compound, space group, system, method, volume [Å³ per atom], observed
CuGaSe2, "P4/mmm, tetragonal", uniaxial strain ε = +1.5% along [001], PET-MAD-S 1.6 (machine-learned potential), 18.3, "unstrained CuGaSe2 (I-42d): volume 21.76 Å³/atom (293 K, diffraction)"
Ni2Ge, P63/mmc, -, DFT (PBE), 11.9, -
CaZn2, "P6/mmm, hexagonal", +2% biaxial strain parallel to (0001), MACE-MPA-0 (machine-learned potential), 22.5, -
ordered In0.5Ga0.5N, "P-4m2, tetragonal", -, DFT (r2SCAN), 13.4, -